Computed values

Hf2SrBaO6 (Cmmm)
functional: PBE0
calculated direct band gap: 6.138 eV

ZnMgSe2 (Cm), +1.2% uniaxial strain along [001]
functional: HSE06@PBE
calculated direct band gap: 2.796 eV

MnSe (manganese selenide) (Cmc2_1), -1% uniaxial strain along [010]
functional: MACE-MPA-0+D3(BJ) (machine-learned potential)
remark: doubtful
energy relative to the unstrained structure: 0.239 meV atom⁻¹
uniaxial stress σ (positive in tension): -0.298 GPa

InGaSe2, sheet, +1.2% biaxial strain in its plane
functional: GGA-PBEsol
remark: doubtful
valence band maximum below the vacuum level: 5.99 eV

MoWN2 (Pmm2), +1% biaxial strain in the (010) plane
functional: SevenNet-0 (machine-learned potential)
energy relative to the unstrained structure: 3.542 meV atom⁻¹
mean in-plane stress (negative in compression): 5.360 GPa

CdKSb (P4/nmm), -2% biaxial strain in the (001) plane
functional: r²SCAN
average volume per atom: 31.4 Å^3/atom

V3S4 (P63/m), +1.6% uniaxial strain along [11-20]
functional: GGA-PBE
density of states N(E) averaged over approximately EF ± 0.4 eV: 0.614 states/eV per atom
energy relative to the unstrained structure: 1.438 meV atom⁻¹
uniaxial stress σ (positive in tension): 1.735 GPa

Ga3Lu (Pm-3m), +4.5% uniaxial strain along [111]
functional: GGA-PBE
lattice constant a: 4.251 angstrom
ρ_calc: 8.323 g/cm3
⟨dNN⟩: 2.950 angstrom
minimum distance from Ga to its nearest neighbors: 2.950 angstrom
longest Ga–neighbour distance in the first coordination sphere: 3.060 angstrom
average lateral strain: -1.020 %
measured: unstrained Ga3Lu (cubic AuCu3-type, Pm-3m): a = 4.19 Å (powder X-ray diffraction)

Mo2S3Se (Cm)
functional: HSE06@PBE
calculated electronic band gap: 1.17 eV
measured: Mo2S3Se (alloy, P63/mmc): optical gap = 1.79 eV (1 layer, photoluminescence)

InI (indium(I) iodide) (Pm-3m)
functional: GGA-PBE
ρ_calc: 5.309 g/cm3
⟨dNN⟩: 3.662 angstrom
lattice constant a: 4.228 angstrom
mean bond length between the In site and its 8 nearest neighbours: 3.662 angstrom
measured: InI (Cmcm): density = 5.32 g/cm³

Ru8Nb3Ti (P-4m2)
functional: MACE-MPA-0 (machine-learned potential)
lowest zone-center optical phonon frequency (negative if imaginary): -72.70 1/cm

MoW (Cmmm)
functional: GGA-PBE
average volume per atom: 16.0 Å^3/atom

NbWTi2O8 (Pm), -1.5% biaxial strain in the (001) plane, other dimensions held
functional: r²SCAN
⟨dNN⟩: 1.934 angstrom
minimum distance from W to its nearest neighbors: 1.916 angstrom
longest W–neighbour distance in the first coordination sphere: 2.032 angstrom

NbSSe, 2D slab
functional: GGA-PBEsol
remark: doubtful
work function Φ: 5.96 eV

InScY2N4 (R3m), -1.5% biaxial strain in the (0001) plane
functional: PET-OMat-S (machine-learned potential)
average volume per atom: 13.2 Å^3/atom

VHfO4 (Pc)
functional: SevenNet-0 (machine-learned potential)
lowest zone-center optical phonon frequency (negative if imaginary): 56.78 1/cm

CoRh4Al5 (P4/m), at 5 GPa
functional: GGA-PBE
calculated electronic band gap: 0.00 eV

Ga4N3Bi (P-4m2)
functional: rev-vdW-DF2
density of states N(E) averaged over approximately EF ± 0.2 eV: 0.270 states/eV per atom

HfN (P63/mmc), -1% biaxial strain in the (0001) plane
functional: PW91
calculated electronic band gap: 0.00 eV
measured: unstrained HfN (Fm-3m): band gap = 0 eV (a metal, no gap)

GeSi4C (P3m1), +2% biaxial strain in the (0001) plane, other dimensions held
functional: GFN1-xTB (tight binding)
density of states N(E) averaged over approximately EF ± 0.2 eV: 0.032 states/eV per atom
energy relative to the unstrained structure: 9.062 meV atom⁻¹
mean in-plane stress (negative in compression): 4.216 GPa

Mo2Se3Te (P3m1)
functional: PBE+D3(BJ)
average volume per atom: 20.8 Å^3/atom

GeCrTe3 (R-3), +2% biaxial strain in the (0001) plane
functional: LDA+U
magnetic moment per atom: 0.60 μ_B/atom
measured: unstrained GeCrTe3 (layered van der Waals honeycomb, R-3): saturation moment per atom = 0.6 μB (single crystal, 2 K, isothermal magnetization)

Ga3N2P (P3m1), +1.2% biaxial strain in the (0001) plane
functional: r²SCAN
average volume per atom: 14.3 Å^3/atom

SnSiS2Se2, 2D slab, -1.2% biaxial strain in its plane
functional: SCAN
remark: doubtful
EA: 5.37 eV